When RbK2P [Fm-3m] is calculated with HSE06, the theoretical band gap is 1.6 eV. We ran MS-PBEl on Heusler Co2MnGa [Fm-3m] and found that its theoretical band gap is 0.0 eV. When it is measured, the band gap is 0 eV (L2_1 full Heusler, metallic, no gap). When Al2CS [I-42d] is calculated with DD-r²SCANH, the theoretical band gap is 3.0 eV. When gamma-Mg2GeO4 (+2.4% uniaxial strain along [001]) is calculated with DD-r²SCANH, the theoretical band gap is 6.7 eV. Experimentally, Mg2GeO4 (spinel, Fd-3m) has an optical gap of 5.1 eV (film, spectroscopic ellipsometry).